Simulation summary

compound	space group	system	functional	remark	average volume per atom [Å3/atom]	observed
cubic perovskite YAlO$_{3}$	#221	-	PBE	-	10.3	YAlO3 (P63/mmc): volume 12.34 Å³/atom (diffraction)
ordered TiSi$_{0.5}$Ge$_{0.5}$	#51	(100) biaxial strain, ε = +3%	PET-MAD-S 1.6 (machine-learned potential)	doubtful: it relaxed to a cell whose proportions differ from the given one's by over 8%	17.4	-